Q: What does r²SCAN+D3(BJ) give for TiSn2S3Se3 in R3?
A: The volume is 23.7 Å³/atom.

Task: estimate the PET-OMat-S (machine-learned potential) result for monoclinic CdSn<sub>5</sub>Te<sub>6</sub> in C2/m (+1% uniaxial deformation along [010]).
Answer: volume 32.3 Å³/atom

As measured, Co3Ta (Pm-3m) has a volume of 12.36 Å³/atom (diffraction).
Q: What does HSE06 give for orthorhombic Co<sub>3</sub>Ta in Pmmn?
A: The volume is 12.9 Å³/atom.

Q: What does PET-OMAD-S+D3(BJ) (machine-learned potential) give for SbGa3Se4Te2 in Cm?
A: The volume is 26.0 Å³/atom.